With r2SCAN, we obtain for AgO (space group P42/mmc) (remark: without LO-TO splitting) a highest zone-center phonon of 470 cm-1.
Calculations on TiVS4 (space group P2/m) with LDA (remark: doubtful: the cells may be in different spin or electronic states, so their differences needn't come from the stated change) yield a density of states within about 0.4 eV of the Fermi level of 0.653 states/eV per atom.
With HSE12, we obtain for CaBi2SnO6 (space group R3) a volume of 15 Å³/atom.
Calculations on thortveitite-type Sc2Ge2O7 (space group C2/m, No. 12) with r2SCAN yield a mean electronic relative permittivity of 3.576 and a long-wavelength refractive index (mean over directions) of 1.891. Experiment gives it a refractive index of 1.847.
Calculations on TiSi4C5 (space group I-4, No. 82) with GFN1-xTB (tight binding) yield a calculated band gap of 1.2 eV.
Calculations on VCu3Se3Te (space group R3m, No. 160) with PET-OMAD-S (machine-learned potential) yield a bulk modulus of 38 GPa.
With PET-OMat-S (machine-learned potential), we obtain for Cd4MgS3Te2 (space group I-4m2, No. 119) a volume of 30 Å³/atom.
Calculations on Ga3RuMn2 (space group P4/mmm, No. 123) with PET-OMat-S (machine-learned potential) (remark: doubtful: it relaxed to a cell whose proportions differ from the given one's by over 8%) yield a highest zone-centre vibration of the computed cell of 237.8 cm⁻¹.
Calculations on NiSrSi2 (space group R3m, No. 160) with WC yield a calculated band gap of 0.0 eV.
Calculations on SnCuAu2 (space group R3m, No. 160) (-1.5% biaxial strain in the (10-10) plane) with HSE06 yield a volume of 19 Å³/atom.
With HSE06, we obtain for WMoNaCs3O8 (space group P3m1, No. 156) (+1% biaxial strain in the (0001) plane) a calculated band gap of 6.2 eV.
With r2SCAN, we obtain for Zn2Mg2OTe3 (space group Cm, No. 8) a formation energy of -1.0 eV/atom.
With SevenNet-0+D3(BJ) (machine-learned potential), we obtain for InCa2SbO6 (space group C2/m, No. 12) (remark: without LO-TO splitting) a highest zone-center phonon of 719 cm-1.
Calculations on Ta3RuV2N6 (space group P-6) with PBEsol yield a density of states within about 0.4 eV of the Fermi level of 0.523 states/eV per atom.
With BEEF-vdW, we obtain for Ga2Al2InCuO8 (space group Imm2, No. 44) a calculated band gap of 0.2 eV.
With LAK, we obtain for Ba2InPO6 (space group Fm-3m) (remark: doubtful) a hole mass (harmonic mean over directions) of 1.363 m_e.
With HSE06, we obtain for Sc4Zr2Bi2ON (space group I4/mmm) a density of states within about 0.2 eV of the Fermi level of 0.412 states/eV per atom.
Calculations on Li2RhSb (space group F-43m) with WC yield an elastic constant C44 of 63.56 GPa, a Poisson's ratio (Hill average) of 0.323, a longitudinal speed of sound in a polycrystal of 4.560 km/s, a transverse speed of sound in a polycrystal of 2.333 km/s and an elastic Debye temperature of 315.0 K.
With vdW-DF3-opt2, we obtain for W2Nb3 (space group R-3m, No. 166) a density of states within about 0.2 eV of the Fermi level of 0.750 states/eV per atom.
Calculations on Al7Ru (space group P2/m, No. 10) with SG4 yield a density of states within about 0.2 eV of the Fermi level of 0.389 states/eV per atom.
With LDA, we obtain for RhLi3O4 (space group Cmmm, No. 65) (remark: not the ground state) a density of states within about 0.2 eV of the Fermi level of 0.405 states/eV per atom, a spin polarisation near the Fermi level of 9.81 % and a largest spin moment on one atom of 0.761 μB.
Calculations on Lu2BaSe4 (space group Fd-3m, No. 227) with AM05 yield a volume of 32 Å³/atom. When Lu2BaSe4 (Pnma) is measured, the volume is 27.54 Å³/atom (293 K, diffraction).
Calculations on Pt2Cu3Al3 (space group P-62m) with r2SCAN yield a density of states within about 0.2 eV of the Fermi level of 0.259 states/eV per atom.
With PBEsol, we obtain for CdSc2 (space group P63/mmc, No. 194) a density of states within about 0.2 eV of the Fermi level of 0.832 states/eV per atom, a shear modulus (Hill average) of 37.65 GPa, a Young's modulus (Hill average) of 95.76 GPa, an elastic constant C11 of 121.0 GPa, an elastic constant C12 of 63.16 GPa and an elastic constant C13 of 33.27 GPa.